Calculated properties

compound; space group; case; lab value; method; remark; result
C5H4N2Se2; #11; at 1 GPa; -; r²SCAN+D3(BJ); -; computed band gap 0.00 eV
C18H16Cl2N4Pd; P-1; at 0.5 GPa; -; LDA; -; computed band gap 2.41 eV
RbK4LiAs2; #166; -; -; HLE16; doubtful; direction-averaged hole mass m_h (harmonic mean) 1.939 m0
RuCo2NiRh2Al6; #25; -; -; HSEsol; -; density of states N(E) averaged over approximately E_F ± 0.4 eV 0.185 states/eV per atom
2H-LiTaSe2; -; -; -; SevenNet-0 (machine-learned potential); -; heat of formation -0.98 eV/atom
LuIn2BiTe4; #10; -; -; rev-vdW-DF2; doubtful: it includes the strain energy of another functional's geometry; heat of formation -0.57 eV/atom
Fe6CN2; P-31m; -; -; OFR2; -; net magnetic moment μ 1.04 μB/atom
ilmenite cadmium metastannate; #148; -2.4% uniaxial strain along [1-100]; -; r²SCAN+D3(BJ)-ATM; -; "total energy per atom referenced to zero strain 4.232 meV/atom; uniaxial normal stress (compression negative) -4.309 GPa"
Sn5Ge6C; #156; -; -; LDA; -; density of states N(E) averaged over approximately E_F ± 0.4 eV 0.186 states/eV per atom
Ge2TeS3; C2; -1% uniaxial strain along [010]; -; TASK; -; conduction-band effective mass 0.91 m0
C11H6ClO3P; P-1; -; volume 11.48 Å³/atom (143 K, diffraction); PET-MAD-S 1.6+D3(BJ) (machine-learned potential); -; average volume per atom 11.2 A^3/atom
Mg12Ag2AlGa; Cmmm; -; -; PBEsol; -; density of states N(E) averaged over approximately E_F ± 0.4 eV 0.381 states/eV per atom
RbScHf2O6; #123; -; -; PBEsol; -; average volume per atom 14.7 A^3/atom
Cs4Ca2Cl4IBr3; #38; +1% uniaxial strain along [010]; -; PBEsol; -; "total energy per atom referenced to zero strain 0.284 meV/atom; uniaxial normal stress (compression negative) 0.277 GPa"
CuS2O7; P-1; on the lattice of CdS2O7; -; PBEsol; doubtful; maximum local spin moment 0.636 μ_B
TiAl2; I41/amd; -2.4% biaxial strain in the (100) plane, other dimensions held; -; r²SCAN; -; "average nearest-neighbor distance ⟨d_NN⟩ 2.677 Å; shortest Ti–X distance (X in the first shell) 2.667 Å; distance from titanium to the furthest atom in its first coordination sphere 2.964 Å"
ScMnRh2; #123; -; -; SCAN; -; "density of states N(E) averaged over approximately E_F ± 0.2 eV 0.416 states/eV per atom; average Fermi velocity 4.491 10⁵ m/s; spin polarisation in the vicinity of the Fermi level 36.61 %; maximum local spin moment 3.813 μ_B"
ordered Sc4.5Al1.5N; #164; +3% biaxial strain in the (0001) plane; -; r²SCAN; -; "a 6.447 Å; c-axis length 7.595 Å; density ρ 3.119 g/cm³; average nearest-neighbor distance ⟨d_NN⟩ 2.413 Å; shortest Sc–X distance (X in the first shell) 2.210 Å; distance from scandium to the furthest atom in its first coordination sphere 2.237 Å"
ZrTa2C; Cmmm; -; -; r²SCAN; -; average volume per atom 16.3 A^3/atom
La2CdZnAs2O2; #115; -; -; BEEF-vdW; -; heat of formation -1.86 eV/atom
C18H14O2S2; P-1; -; -; HSEsol; doubtful; direction-averaged hole mass m_h (harmonic mean) 1.494 m0
Mn2PtAl3; #47; spins up-down-up-down; -; r²SCAN; doubtful: it relaxed to a cell whose proportions differ from the given one's by over 8%; average volume per atom 14.1 A^3/atom
In7GaP5As3; #156; -; -; PET-OMat-S+D3(BJ) (machine-learned potential); -; lowest q = 0 optical phonon frequency ν_opt (minus sign if imaginary) 24.52 1/cm
Y5ScNi2Zn4; #12; +2% biaxial strain in the (001) plane; -; r²SCAN; -; average volume per atom 21.2 A^3/atom
InTlCl6; R-3; -; -; r²SCAN; doubtful; direction-averaged hole mass m_h (harmonic mean) 1.315 m0
Ti5ZnGa2; #139; -; -; r²SCAN; -; average volume per atom 15.8 A^3/atom
MgCu2SiS4; #31; +1.5% biaxial strain in the (100) plane; -; GLLB-SC; -; conduction-band effective mass 0.26 m0
LuAuP2; #129; -; -; PBEsol; -; computed band gap 0.00 eV
PbH3Cl; #36; at 1 GPa; -; HLE17; -; conduction-band effective mass 0.59 m0
TaMnCo2; #123; spins up-up-down; -; LDA; -; computed band gap 0.00 eV
Pt4Mn5; I4/mmm; on the lattice of Pt4Ni5; -; PBEsol+DMFT; -; "largest persistent d-electron local moment in the paramagnet 2.622 μ_B; instantaneous d-shell moment (maximum over sites) 3.080 μ_B"
PtNiF2; #166; -; -; HSE06; -; net magnetic moment μ 0.58 μB/atom